First-principles data

compound; space group; case; method; remark; result; experiment
FeC6Ge2N6; P-3; at 2 GPa; r2SCAN+rVV10; -; "mean nearest-neighbour distance 1.326 Å; minimum distance from Fe to its nearest neighbors 1.859 Å; maximum first-shell Fe–neighbour separation r_max 1.859 Å"; -
Rb2UBr6; Fm-3m; +3% biaxial strain in the (001) plane; PET-OMat-S (machine-learned potential); -; V/N 40.5 Å³/atom; -
SrPd2Sn2; P4/nmm; -; PET-MAD-S 1.6 (machine-learned potential); without LO-TO splitting; top zone-centre optical mode 179 cm⁻¹; -
Al7As4Sb3; R3; +2.4% uniaxial strain along [0001]; mTASK; -; electron band mass 0.32 m_e; -
Ba2YTaO6; P4/mmm; -; r2SCAN; -; ΔH_f -3.38 eV/atom; -
MnCo2B4; Immm; -; MACE-MPA-0 (machine-learned potential); -; "shear modulus (VRH average) 150.6 GPa; isotropic Young's modulus in the Voigt–Reuss–Hill (VRH) scheme 378.8 GPa; polycrystalline Poisson's ratio ν (Hill average) 0.258; aggregate compressional wave velocity V_P 8.187 km/s; transverse sound velocity v_t of the polycrystalline aggregate 4.678 km/s; Debye temperature Θ_D from the average sound velocity 792.4 K"; -
Pt; -; -1.2% uniaxial strain along [001]; LDA; -; "average DOS within approximately ±0.2 eV of the Fermi level 1.839 states/eV per atom; average Fermi velocity 4.199 10⁵ m/s"; -
YNiS3; Pnma; -; PBEsol+DMFT; -; "largest paramagnetic-state d-shell local moment at long times 0.163 μ_B; largest instantaneous d-shell magnetic moment 1.088 μ_B; mass enhancement m*/m 1.242"; -
C6Al2Cl10N2S4; P-1; -; rVV10; doubtful; electron band mass 1.82 m_e; -
Ba4Zr3TiO12; P4/mmm; at 2 GPa; r2SCAN; -; electron band mass 0.77 m_e; -
2H-NbS2; P63/mmc; -0.75% uniaxial strain along [1-100]; LDA; -; V/N 17.5 Å³/atom; -
NbRuIrCu; Pmmm; +1.2% biaxial strain in the (001) plane; PET-OMAD-S (machine-learned potential); -; "elastic strain energy 4.454 meV atom⁻¹; mean biaxial stress (tension positive) 4.069 GPa"; -
LaPo; Fm-3m; -; optB88-vdW; without LO-TO splitting; top zone-centre optical mode 125 cm⁻¹; -
Na2SiMoN4; I-4; on the lattice of Na2GeMoN4; r2SCAN; doubtful; hole effective mass (harmonic mean over directions) 1.837 m_e; -
Ta4CoRh; F-43m; -; TPSS; "not the ground state; doubtful"; average DOS within approximately ±0.2 eV of the Fermi level 0.614 states/eV per atom; -
MnPt2Al; Cmmm; -; PBEsol; "not the ground state; without LO-TO splitting"; top zone-centre optical mode 288 cm⁻¹; -
NaBrF2; R-3m; -; PBEsol; without LO-TO splitting; top zone-centre optical mode 467 cm⁻¹; -
IrGe; Pnma; +5.4% shear strain between [100] and [001]; r2SCAN; -; calculated electronic band gap 0.00 eV; unstrained IrGe (Pnma): band gap = 0 eV (a metal, no gap)
AgLi2InF6; R3; on the lattice of NaLi2InF6; AM05; -; calculated electronic band gap 1.74 eV; -
ZrTeSe4; C2/m; +3% biaxial strain in the (100) plane, other dimensions held; evGW0@r2SCAN; -; calculated electronic band gap 1.04 eV; -
Rb2MgMnF6; Fm-3m; spins alternating (111) planes; r2SCAN; -; V/N 14.2 Å³/atom; -
Ag2Cu4Pt; Imm2; +3.6% uniaxial strain along [100], other dimensions held; PET-OMAD-S (machine-learned potential); -; "elastic strain energy 11.08 meV atom⁻¹; uniaxial tensile stress (negative in compression) 6.883 GPa"; -
vacancy-ordered double perovskite Cs2SnCl6; -; -; LAK; doubtful; hole effective mass (harmonic mean over directions) 1.731 m_e; -
Fe7InCN; P42/mmc; -; HISS; -; calculated electronic band gap 0.00 eV; -
Mg2Pb2P3As; C2; on the lattice of Mg2Sn2P3As; HSE06; -; Debye temperature Θ_D from the average sound velocity 245.9 K; -
SrS3; Aea2; -; LDA; -; hole effective mass (harmonic mean over directions) 0.594 m_e; -
Mg8SeTe7; Pmm2; -; PBEsol; -; V/N 32.3 Å³/atom; -
CoSnF6; I4/m; spins alternating (001) planes; PBEsol; -; net magnetic moment μ 0.00 Bohr magnetons per atom; -
ScMn2; Fd-3m; -; MACE-MPA-0 (machine-learned potential); -; bulk elastic modulus 144 GPa; -
Mn3CoGa4; P4/mmm; +2% biaxial strain in the (110) plane; PBEsol; -; net magnetic moment μ 0.90 Bohr magnetons per atom; -
Co3NiAl4; Im-3m; -; PBEsol; -; "ρ 6.256 g/cm³; mean nearest-neighbour distance 2.455 Å; lattice parameter along the a axis 5.670 Å; average Ni-site bond length (8 nearest neighbors) 2.455 Å"; -
Cu4In3; I4/mmm; -; MACE-MPA-0 (machine-learned potential); -; "elastic tensor component C11 85.34 GPa; elastic tensor component C12 77.27 GPa; elastic tensor component C13 60.12 GPa; elastic tensor component C33 74.96 GPa; elastic tensor component C44 -45.63 GPa"; -